DFT results

* MoBaO4 (space group I41/amd, tetragonal): r²SCAN+rVV10 formation energy -2.74 eV per atom; vs measured: MoBaO4 (I41/a): formation enthalpy -1545.6 kJ/mol (precipitated)
* NiIr5 (space group P4/mmm, tetragonal): HSE06 density of states within about 0.4 eV of the Fermi level 0.688 states/eV per atom
* AgCN (space group P6mm): RPA@r²SCAN formation energy 0.49 eV per atom; vs measured: AgCN (R3m): formation enthalpy 146.2 kJ/mol (298.16 K)
* TaKO3 (space group Pm-3m, cubic), [111] axis strained uniaxially by +2%: DD-r²SCANH theoretical smallest direct gap 4.751 eV; vs measured: unstrained TaKO3 (Pm-3m): smallest direct gap 4.35 eV (single crystal, spectroscopic ellipsometry)
* Cu4As (space group I4/m, tetragonal), [110] axis strained uniaxially by -2.4%: HSE06 theoretical band gap 0.00 eV
* Ta2HfC2Si (space group I4mm): HISS density of states within about 0.2 eV of the Fermi level 0.203 states/eV per atom
* In3NAs2 (space group P3m1): PBEsol density of states within about 0.2 eV of the Fermi level 0.134 states/eV per atom
* defect chalcopyrite CdAl2S4 (space group I-4): PBEsol (remark: without LO-TO splitting) highest zone-center phonon 446 cm⁻¹; vs measured: highest zone-centre phonon 447 cm⁻¹ (at room temperature, by Raman scattering, on a single crystal)
* VMgCaI6 (space group P312, trigonal), under biaxial strain of +1% in the (0001) plane: HSE06+D3 theoretical band gap 3.96 eV
* Li2SrSiO4 (space group I-42m): G0W0+BSE binding energy of the lowest direct exciton 0.920 eV, energy of the lowest bright exciton 7.308 eV, refractive index at 589 nm with excitons 1.774
* Y3LaGePTe2 (space group Pm, monoclinic): PET-OMat-S (machine-learned potential) formation energy -1.43 eV per atom
* YScGaN3 (space group P3m1), +0.5% uniaxial strain along [1-100]: PET-OMat-S (machine-learned potential) energy relative to the unstrained cell 0.087 meV/atom, uniaxial stress, positive in tension 0.473 GPa
* ScYRb2S4 (space group P-3m1, trigonal): PBEsol bulk modulus 49 GPa
* AuScS2 (space group P3m1, trigonal): PET-MAD-S 1.6 (machine-learned potential) lowest optical phonon at the zone centre (negative if imaginary) -68.08 cm⁻¹
* TaBa2NaO5 (space group Immm, orthorhombic): r2SCAN electron effective mass 0.52 electron masses
* Li3Cl2At (space group Imm2, orthorhombic), under biaxial strain of -2.4% in the (001) plane: HSE06 volume 24.7 Å³ per atom
* GaAlAs2 (space group P3m1), +0.5% biaxial strain in the (0001) plane: r2SCAN theoretical smallest direct gap 1.132 eV
* ScZrGe2As2 (space group P4mm): OFR2 formation energy -0.72 eV per atom
* κ-Co3AlC (space group Pm-3m): HSEsol theoretical band gap 0.00 eV
* La4PAsBiSb (space group P2/m, monoclinic): r2SCAN volume 32.3 Å³ per atom
* PbCoNb (space group F-43m, cubic): PBEsol Poisson's ratio (Hill average) 0.316, longitudinal speed of sound in a polycrystal 4.737 km/s, transverse speed of sound in a polycrystal 2.455 km/s, elastic Debye temperature 313.6 K
* K2Fr2OCl2 (space group I4/mmm, tetragonal): r2SCAN volume 34.3 Å³ per atom
* MgZnSeS (space group P1): PBEsol formation energy -0.96 eV per atom
* NiFe2Mn (space group I4/mmm, tetragonal), under biaxial strain of -1% in the (001) plane: r2SCAN (remark: doubtful: it relaxed to a cell whose proportions differ from the given one's by over 8%) magnetic moment 2.42 μB per atom
* GaPtCa2O6 (space group R-3, rhombohedral), at p = 4 GPa: HSE06 volume 11.0 Å³ per atom
* C2H6Zn (space group P21/c), at 1.5 GPa: HSE06+D3 theoretical smallest direct gap 5.698 eV
* ScZrN (space group P-6m2): LDA density of states within about 0.2 eV of the Fermi level 0.358 states/eV per atom
* AlHfC2 (space group P4/mmm, tetragonal): r²SCAN+rVV10 volume 11.3 Å³ per atom
* GaCuMn (space group P63/mmc, hexagonal), under biaxial strain of +2.4% in the (11-20) plane: mBEEF density of states within about 0.2 eV of the Fermi level 0.493 states/eV per atom, spin polarisation near the Fermi level -54.30 %, largest spin moment on one atom 3.834 μB
* Al2O3 (space group P63/mmc, hexagonal), at p = 4 GPa: HSE06 theoretical smallest direct gap 6.350 eV; vs measured: Al2O3 (R-3c) at ambient pressure: band gap 8.8 eV
* AlGaCu (space group F-43m, cubic): PBEsol lowest optical phonon at the zone centre (negative if imaginary) 190.9 cm⁻¹, electron-phonon coupling constant λ 0.318, electrons' mean free path at 300 K 19.95 nm
* SnHg2MgTe4 (space group I-4): HSE06 theoretical smallest direct gap 1.569 eV